Calculated properties

DFT-r2SCAN gives GdAl23TiGe5O48 (P1) (remark: the magnetic order is undecided) a total magnetic moment per atom of 0.1 μB/atom.

DD-r2SCANH predicts that Ca₂BN₂H (Pnma, No. 62) has a DD-r²SCANH direct–fundamental gap difference E_g,dir − E_g of 0.54 eV.

r2SCAN+rVV10 gives CuBS₂ (Pna2₁, No. 33) a total magnetic moment per atom of 0.0 μB/atom.

DFT-HSE06 gives CdZn₄Se₅ (I4̄, No. 82) a calculated E_g^dir of 2.18 eV and a calculated band gap including spin-orbit coupling of 2.04 eV. In experiments on Cd0.2Zn0.8Se (alloy, zincblende, F-43m), the band gap is 2.37 eV (film, 300 K, spectroscopic ellipsometry).

r2SCAN+rVV10 predicts that the (0001) facet of CsPt₃In₄Ga (P6/mmm, No. 191) (same facet, different termination) (remark: perhaps lowered by a distortion) has a specific surface energy of 0.4 J/m2.

r2SCAN+D4 gives HfPo2 (P63mc) a cell volume per atom of 34 Å^3/atom.

DFT-HSE06 predicts that SrZnO₂ (strontium zinc oxide) (Pnma, No. 62) has a cell volume per atom of 14 Å^3/atom. As measured, SrZnO2 (Pnma) has a volume of 13.90 Å³/atom (diffraction).

DFT-HSE06 predicts that Cs5AgI4 (P4/m) has a calculated bandgap of 1.9 eV.

DD-r2SCANH with spin-orbit coupling predicts that RaHfS₃ (I4/mcm, No. 140) has a DD-r²SCANH direct–fundamental gap difference E_g,dir − E_g of 0.04 eV.

DFT-r2SCAN gives K₅Pt₂H₂S₄O₁₂ICl₄ (Cm, No. 8) an E_f of -1.4 eV atom⁻¹.

DFT-r2SCAN predicts that the (101̄2) facet of CdHf₂Zr₂N₃ (P6₃/mmc, No. 194) has a work function φ of 3.3 eV.

DFT-HSE06 gives BaSr8CaBe4Ti2N12 (P4/nmm) a calculated bandgap of 1.5 eV.

DFT-r2SCAN gives Mg₄HfSn₄GeF₃₀ (P1, No. 1) a hole polaron level above the VBM of 3.49 eV and a stabilisation energy of the self-trapped hole relative to the delocalised hole of 1.72 eV.

DFT-r2SCAN gives vulcanite copper monotelluride an incompressibility of 19 GPa.

r2SCAN+U gives Ca₅V₃O₁₃ (P1̄, No. 2) a calculated E_g^dir of 2.00 eV.

DFT-r2SCAN gives the (13-1) surface of Au5Al6O12 (P2/m) a specific surface energy of 1.0 J/m2.